Formula  Space group  Case  experiment  Theory  Remark  Result
tetragonal MnIr₂Al₃(110) slab  No. 123  8.3 Å thin film  -  HSE12  -  vacuum work function 4.90 eV
tetragonal Cu₂ZnGeTe₄  No. 82  Nb_Ge center, 1 out of 4  -  r2SCAN+rVV10  -  total spin moment per cell 0.994 μ_B; largest local spin magnetic moment μ_spin 0.944 μ_B
BaS2  C2/c  (010) surface, 7.0 Å film  BaS2 (C2/c): band gap = 2.72 eV (nanostructure, diffuse reflectance)  HSE06@PBE  -  calculated bandgap 2.23 eV
trigonal ordered ZrSb₀.₅As₀.₂₅P₀.₂₅(112̄0) slab  No. 164  3.8 Å thin film  -  PBEsol  -  γ_surf 1.31 J/m2
monoclinic ordered Ga₀.₇₅Al₀.₂₅As₀.₁₂₅Sb₀.₈₇₅  No. 8  -  -  MACE-MPA-0 (machine-learned potential)  -  formation energy per atom -0.19 eV per atom
orthorhombic Zr₂Co₂Sn(110) slab  No. 65  14.9 Å thin film  -  PBEsol  -  γ_surf 1.95 J/m2
cubic Ni₃Sb  No. 223  V_Ni⁰ center, Sb-rich case, periodic cell with 32 atoms  -  r2SCAN  -  formation enthalpy 0.08 eV
tetragonal Ca₂Cu₄Si₃P  No. 99  V_Si⁰ center (site 1 of 3), 30-atom supercell  -  r2SCAN  -  density of electronic states g(E) within roughly 0.4 eV on either side of the Fermi level 0.268 states/eV per atom
Fe3Co  P4/nmm  (100) surface, 7.0 Å film  -  r2SCAN  -  total magnetic moment per atom 2.65 μ_B/atom
orthorhombic Sr₂Au₃CuGa₄  No. 21  Hg_Ga center (site 1 of 3), 1 out of 12  -  r2SCAN  -  substitutional energy 0.46 eV
triclinic Cd₃B₂O₆  No. 2  V_B⁰ center (site 1 of 2), 44-atom supercell  -  PBEsol  -  total spin moment per cell 1 μ_B; largest local spin magnetic moment μ_spin 0.279 μ_B
W2RuNi  I4/mmm  -  -  MACE-MPA-0 (machine-learned potential)  -  lowest optical-branch frequency at the BZ center (negative for an imaginary mode) 115.3 cm^-1
Ba2HfZrF12  C222  -  -  LDA  doubtful: it includes the strain energy of another functional's geometry  formation energy per atom -4.11 eV per atom
tetragonal FePt₂Ni  No. 99  Al_Fe center, 1 out of 8  -  PBEsol  -  substitutional energy -1.62 eV
monoclinic ordered Nb₂Te₀.₅S₂.₅  No. 8  -  -  PBEsol  -  formation energy per atom -1.04 eV per atom
rhombohedral Rh₃Co₄(112̄0) slab  No. 160  6.5 Å thin film  -  r2SCAN  doubtful  vacuum work function 4.45 eV
tetragonal CeRu₂P₂(100) slab  No. 139  6.0 Å thin film  -  PBEsol  doubtful: the cell's symmetry or starting geometry may have kept it from a lower structure  vacuum work function 4.12 eV
β-PbO2  P42/mnm  (110) surface, 3.5 Å film  -  SevenNet-l3i5 (machine-learned potential)  -  γ_surf 0.91 J/m2
orthorhombic Ga₄NAs₃  No. 38  Liᵢ⁰ center, 32-atom supercell  -  r2SCAN  -  density of electronic states g(E) within roughly 0.4 eV on either side of the Fermi level 0.094 states/eV per atom
Ti2InN  R3m  (11-20) surface, 4.6 Å film  -  PBEsol  -  vacuum work function 3.77 eV
monoclinic Zr₃MoC₂N₂(010) slab  No. 8  4.8 Å thin film  -  PBEsol  -  γ_surf 2.93 J/m2
triclinic HfSnS₃Se  No. 2  P_Se center, 1 out of 4  -  r2SCAN+D3(BJ)  -  unit-cell parameter a 3.653 Å; unit-cell edge length b 6.368 Å; unit-cell parameter c 12.36 Å; average of the 3 shortest interatomic distances from the doping site 2.548 Å; per-atom volume change ΔV/V_0 -2.076 %
monoclinic ZrS₃  No. 11  Ti_Zr center, 1 out of 8  undoped ZrS3 (ZrSe3 type, P21/m): optical gap = 2.08 eV (single crystal, indirect exciton gap, E perpendicular to b, optical absorption)  vdW-DF-cx  -  calculated max. energy gap near E_F 0.911 eV; calculated energy of the lowest unoccupied state relative to the highest occupied state 0.911 eV
tetragonal Hf₂MnRh(110) slab  No. 123  4.5 Å thin film  -  r2SCAN  doubtful  γ_surf 1.88 J/m2